DFT results

## ZnBeSiO4 (R3)
DFT-HSE06 results
computed band gap: 6.10 eV

## Mn4B (Pm-3m)
DFT-r2SCAN results
shear modulus: 78 GPa
Young's modulus: 183 GPa

## TaRhZn (P4/mmm)
DFT-r2SCAN results
computed band gap: 0.00 eV

## Mn2Ni2SiAs (Pmc21)
DFT-r2SCAN results
density: 7.08 g/cm³
energy above competing phases: 41 meV/atom
cohesive energy: 4.34 eV/atom
states at Fermi level: 0.25 per eV per atom

## Bi3NbO5 (I4mm)
r²SCAN+rVV10 results
volume: 18.0 Å³/atom

## AuInTe2 (I-42d)
r²SCAN+rVV10 results
shear modulus: 15 GPa
Young's modulus: 42 GPa

## (110) Na3HgBiO surface (Cmcm)
DFT-r2SCAN results
surface energy: 0.33 J/m2

## Fe2O3 (P63/mmc)
r²SCAN+U results
computed least direct gap: 1.89 eV
experiment: Fe2O3 (corundum, R-3c): smallest direct gap 2.58 eV (photoelectrochemical spectral response)

## CrRu4Ga3 (I4/mmm)
DFT-r2SCAN results
largest atomic moment: 2.49 μB
magnetisation: 0.15 T
size of the spin polarisation at Fermi level: 49 %
lead of parallel spins over the best other order: 9 meV per magnetic atom

## pentatitanium trisilicide (I4/mcm)
DFT-r2SCAN results
shear modulus: 81.7 GPa
Young's modulus: 207 GPa
experiment: Ti5Si3 (P63/mcm): shear modulus 96 GPa (single crystal, Hill average of elastic constants measured by resonance), Young's modulus 235 GPa (polycrystal, nanoindentation at 50 mN)

## BaCo8RuSi4 (I4/mcm)
DFT-r2SCAN results
energy of formation: -0.17 eV/atom

## KGd2Cl4 (C2/m)
DFT-r2SCAN results
largest atomic moment: 7.19 μB
magnetisation: 0.00 T
lead of parallel spins over the best other order: -66 meV per magnetic atom

## LiFeSe2 (P3m1), (11-22) surface
DFT-r2SCAN results
remark: perhaps lowered by a distortion
surface energy: 0.27 J/m2

## Ba3Ni2O5 (P4/mmm)
r²SCAN+U results
volume: 18.8 Å³/atom

## barium tellurite (P2_1/m)
DFT-HSE06 results
energy of formation: -1.95 eV/atom

## Hf3MnRuAlO (F-43m), (100) surface
DFT-r2SCAN results
surface energy: 2.25 J/m2